First-principles data

hybrid DFT (HSE06) gives hexagonal strontium aluminate (P6_322, No. 182) a calculated band gap of 5.15 eV. In experiments on SrAl2O4 (P21), the band gap is 6.5 eV.
DFT (PBEsol) predicts that Bi4O7 (P-1, No. 2) ((001) in-plane biaxial strain of -2%) has a volume of 15.0 Å³/atom. As measured, unstrained Bi4O7 (P-1) has a volume of 15.47 Å³/atom (diffraction).